* Nb$_{2}$Pt$_{3}$Se$_{8}$ (space group Pbam): HSE magnetization M 0.0 μB/atom
* CsIn(CO$_{3}$)$_{2}$ (space group C2/c): r²SCAN formation energy from the elements -1.7 eV per atom
* MgIn2 (space group I4/mmm): r²SCAN average volume per atom 24 A^3/atom
* MgNiZnAl (space group F-43m): r²SCAN density 5.23 g/cm3, E$_{hull}$ (compound itself excluded from the hull) 249 meV per atom, E$_{coh}$ 3.01 eV per atom, electronic DOS g(E$_{F}$) 0.25 per eV per atom
* Bi$_{2}$ScAlO$_{6}$ (space group R3): HSE computed bandgap 4.3 eV
* Hf$_{3}$Zr$_{3}$TcBi$_{2}$ (space group P-62m): r²SCAN density 10.94 g/cm3, E$_{hull}$ (compound itself excluded from the hull) 31 meV per atom, E$_{coh}$ 5.57 eV per atom, electronic DOS g(E$_{F}$) 0.84 per eV per atom
* LaBi$_{2}$S$_{4}$Br (space group C2/m): r²SCAN+rVV10 magnetization M 0.0 μB/atom
* Mg2PbBi2 (space group P-3m1): r²SCAN+rVV10 m$_{h}$* along the heaviest direction 0.76 m₀, splitting between the top two valence bands at the VBM 0.27 eV, smallest vertical gap to the next band up among states near the conduction band edge 0.81 eV, minimum VB1–VB2 splitting over states near the VBM 0.11 eV, max(⟨m$_{e}$*⟩, ⟨m$_{h}$*⟩) 0.33 m₀, electron vs. hole anisotropy contrast 3.4
* BeTe (space group P6$_{3}$mc): r²SCAN bulk elastic modulus 59 GPa [lab value: BeTe (zinc blende (B3), F-43m): bulk modulus = 66.8 GPa (powder, 300 K)]
* NaTh$_{2}$Se$_{6}$ (space group Pmm2): r²SCAN+rVV10, for the best-conducting or the mean polarisation (remark: above a zero of ε1 at 2.54 eV that is too damped to count) energy of the first plasmon for the polarisation of highest conductivity or averaged over polarisations 15.56 eV
* LuAuAl (space group P-62m), element: Au: PBEsol, harmonic Au RMS thermal displacement per Cartesian direction at 298 K from PBEsol 0.080 Å
* PbHfO3 (space group Pbam): r²SCAN average volume per atom 14 A^3/atom [lab value: volume = 14.12 Å³/atom (diffraction)]
* Na$_{3}$NbSbO$_{2}$(PO$_{4}$)$_{3}$ (space group Cc): at 0 K, r²SCAN maximum r$_{ij}$^S 17.71 pm/V, maximum clamped electro-optic figure of merit n³r 102.4 pm/V, max. n³r^S/ε (ε parallel to the field) 6.29 pm/V
* MgGa$_{2}$ (space group P6$_{3}$/mmc): GGA-PBEsol resistivity ρ at 300 K 18 μΩ-cm
* BiGaO$_{3}$ (space group Cm): r²SCAN ε(0) 36
* LaOsIr$_{2}$Al$_{2}$ (space group Cmmm): r²SCAN average volume per atom 18 A^3/atom
* NaPdPCl6 (space group P1): evGW0 computed bandgap 4.7 eV
* Ba$_{2}$CuPdF$_{2}$ (space group R3m): r²SCAN computed bandgap 0.0 eV
* KAcThTe$_{4}$S$_{2}$ (space group I4mm): r²SCAN+rVV10 density 6.44 g/cm3, E$_{hull}$ (compound itself excluded from the hull) 167 meV per atom, E$_{coh}$ 4.44 eV per atom, electronic DOS g(E$_{F}$) 0.29 per eV per atom
* K$_{2}$Ti$_{2}$O$_{5}$·2H$_{2}$O (space group C2/m): the Bethe-Salpeter equation (on r²SCAN's bands) lowest singlet exciton binding energy from the Bethe–Salpeter equation 1.678 eV, E(first bright exciton) − E(S$_{1}$) 369 meV, energy spacing from the lowest singlet exciton (S$_{1}$) to the first nondark one 0.000 meV, total oscillator strength f$_{tot}$ of the first bright exciton 1.04 per nm³, lowest bright exciton oscillator strength for optimally polarised light 3.1 per nm³, singlet–triplet exchange splitting of the lowest exciton 28.9 meV
* PdHg (space group Pm-3m): r²SCAN magnetization M 0.0 μB/atom
* SrInSn (space group P6$_{3}$mc): GGA-PBE magnetization M 0.0 μB/atom
* CsNbMoO$_{6}$ (space group Imma): HSE formation energy from the elements -2.3 eV per atom
* rock salt GaTe (space group Fm-3m): r²SCAN+rVV10 smallest principal plasma frequency ħω_p 7.76 eV, α$_{sol}$ (flat surface) 34 %, plasmonic figure of merit −ε′/ε″ at 532 nm 0.18, spectral reflectance at 532 nm 65 %, luminous transmittance in daylight (10 nm film) 14 %